Simulation summary

[PBEsol] Mo2Pb3Sb [Fmm2]: electronic density of states near the Fermi level (within about 0.2 eV) = 0.626 states/eV per atom
[PBEsol] barium triselenide [Pc]: cell volume per atom = 30 A^3/atom; vs lab value: BaSe3 (P-421m): volume = 28.15 Å³/atom (diffraction)
[r2SCAN] zinc blende gallium(III) nitride [F-43m]: cell volume per atom = 11 A^3/atom; vs lab value: GaN (P63mc): volume = 11.52 Å³/atom (diffraction)
[HSE06+D3(BJ)] Zn3Sb6SeS2 [Cm]: electron effective mass = 0.23 m_0
[rVV10] ScTlTe3 [Cmc21], lattice parameters set to ScInTe3 values (remark: without LO-TO splitting): highest optical phonon frequency at Γ = 216 1/cm
[PBEsol] Ti3AlB4 [Pmmm]: B_0 = 202 GPa
[PBEsol] NiCu [I41/amd]: cell volume per atom = 11 A^3/atom
[mBJ] ScAgCr2O8 [I-4m2], under an applied pressure of 7.5 GPa: calculated energy gap = 0.8 eV
[PBEsol] YNiGa [P63/mmc]: polycrystalline shear modulus in the Voigt-Reuss-Hill approximation = 31.30 GPa, Young's modulus E in the Hill approximation = 84.61 GPa, C11 = 161.2 GPa, C12 = 108.8 GPa, C13 = 75.67 GPa, C33 = 89.39 GPa
[PBEsol] PbGeSi8 [R3m] (remark: metallic, and in good metals electrons carry most of the heat; the lattice part leaves out scattering by electrons, so may be too high): softest optical mode frequency at q = 0 (negative if unstable) = 37.12 1/cm, κ_l,avg (300 K) = 13.67 W/mK, κ_L (⊥ c, 300 K) = 19.70 W/mK, directionally averaged lattice thermal conductivity at 300 K without isotope scattering = 14.87 W/mK
[r2SCAN] LaScIn2O6 [R-3], on the lattice of LaAlIn2O6: nearest-neighbor distance averaged over all atoms = 2.096 Å, mean bond length between the Sc site and its 6 nearest neighbours = 2.080 Å
[optB86b-vdW] LaCoNiAs2 [I-4m2], -3% uniaxial strain along [001]: electronic density of states near the Fermi level (within about 0.2 eV) = 0.874 states/eV per atom, spin polarization near the Fermi level = -35.81 %, highest spin moment of any atom = 0.371 Bohr magnetons, strain energy E_s = 3.344 meV per atom, axial stress under uniaxial loading (tensile positive) = -2.369 GPa
[rVV10] Ta2Se [P4/nmm]: softest optical mode frequency at q = 0 (negative if unstable) = 43.42 1/cm
[PET-MAD-S 1.6 (machine-learned potential)] AgAuCaGeTe4 [I-4] (remark: without LO-TO splitting): highest optical phonon frequency at Γ = 211 1/cm
[PET-OMAD-S (machine-learned potential)] AuCuIn2Se4 [I-4]: formation energy = -0.3 eV/atom
[AM05] rubidium iodate [R3m]: average high-frequency dielectric constant = 3.516, static refractive index n(0) averaged over directions = 1.875, linear birefringence (e-ray index minus o-ray index) = -0.141
[r2SCAN] aluminum monoxycarbide [I-42d], uniaxial [100] strain of -1%: strain energy E_s = 0.360 meV per atom, axial stress under uniaxial loading (tensile positive) = -0.961 GPa
[PET-MAD-S 1.6 (machine-learned potential)] CdInPSe [R3m]: softest optical mode frequency at q = 0 (negative if unstable) = 42.67 1/cm
[HSE06] Ag3Cu [I4/mmm]: electronic density of states near the Fermi level (within about 0.2 eV) = 0.234 states/eV per atom, average electron speed at the Fermi level = 14.70 10⁵ m/s, polycrystalline shear modulus in the Voigt-Reuss-Hill approximation = 25.83 GPa, Young's modulus E in the Hill approximation = 71.01 GPa, C11 = 108.0 GPa, C12 = 91.72 GPa
[PBEsol+DMFT] Co2NiMgN [P4/mmm]: calculated energy gap = 0.0 eV
[PBEsol] MgScZr2 [Pmm2]: cell volume per atom = 22 A^3/atom
[PBEsol] Ag3HfF7 [Cm]: static dielectric constant = 13
[PBEsol] Mg3ZnSi2S8 [R-3m]: electron effective mass = 0.20 m_0
[SOGGA] chalcopyrite silver gallium telluride: cell volume per atom = 29 A^3/atom; vs lab value: volume = 29.51 Å³/atom (diffraction)